Computed values

compound; symmetry; system; functional; remark; result; lab value
Al7GaRu5; No. 107; (0 0 1) surface; DFT-r2SCAN; -; E_surf 1.39 J/m²; -
GeK2O5Ti; No. 129; -; DD-r2SCANH with spin-orbit coupling; -; energy by which the lowest direct gap exceeds the band gap with the DD-r2SCANH functional 0.13 eV; -
H3IK5Sb; No. 26; -; DFT-HSE06; -; "calculated lowest direct bandgap 2.77 eV; calculated electronic band gap E_g with SOC included 2.65 eV"; -
Ag3Al4O12Tl; No. 204; -; DFT-r2SCAN; -; mean atomic volume 9.7 Å³/atom; -
AlFe2Pt3; No. 11; -; DFT-r2SCAN; -; "maximum local magnetic moment 3.25 Bohr magnetons; saturation magnetic polarisation J_s 0.98 T; magnitude of the spin polarisation of the Fermi-level density of states 6 %; magnetic energy difference ΔE = E_other − E_FM (lowest-energy other order) 43 meV per magnetic atom"; -
B2Mg3O6; No. 58; -; a hybrid's calculation of manganese's light (HSE06 ΔSCF on r2SCAN+U's structure, scaled to measurement); -; E_em(Mn²⁺) 1.78 eV; -
Al2O4Pb; No. 63; -; DFT-r2SCAN; -; mean atomic volume 13.7 Å³/atom; Al2O4Pb (P1): volume 14.14 Å³/atom (diffraction)
Li4Mg24Zn8Hf3O40; P1; -; DFT-HSE06; -; calculated E_gap 4.87 eV; -
Cl10Dy6Pt; No. 2; -; r2SCAN+rVV10; -; "mass per unit volume 5.50 g/cc; ΔE vs. competing phases 19 meV per atom"; -
AuI2La; No. 12; (1 0 0) surface; r2SCAN+rVV10; -; valence band maximum below the vacuum level 5.68 eV; -
Ge2IrRh; No. 31; (1 0 1) surface, slab: large; DFT-r2SCAN; relaxed again to an a axis 8% longer than its try's; H adsorption energy (r2SCAN) -0.55 eV; -
CuTi12N10; P2/m; -; DFT-r2SCAN; -; "mass per unit volume 5.44 g/cc; E_coh per atom 6.33 eV/atom; DOS at the Fermi level 0.405 per eV per atom"; -
Al4CuGe2Na2Pt; No. 139; -; DFT-r2SCAN; -; "mass per unit volume 5.16 g/cc; E_coh per atom 3.81 eV/atom; DOS at the Fermi level 0.084 per eV per atom"; -
NaTe2; No. 140; -; DFT-r2SCAN; -; mean atomic volume 31.3 Å³/atom; -
Ba2ILiO6; No. 225; -; DFT-r2SCAN; -; E_form -2.02 eV/atom; -
Rh2MoO6; P42/mnm; -; r2SCAN+U; -; "maximum local magnetic moment 0.69 Bohr magnetons; saturation magnetic polarisation J_s 0.00 T; magnitude of the spin polarisation of the Fermi-level density of states 67 %"; -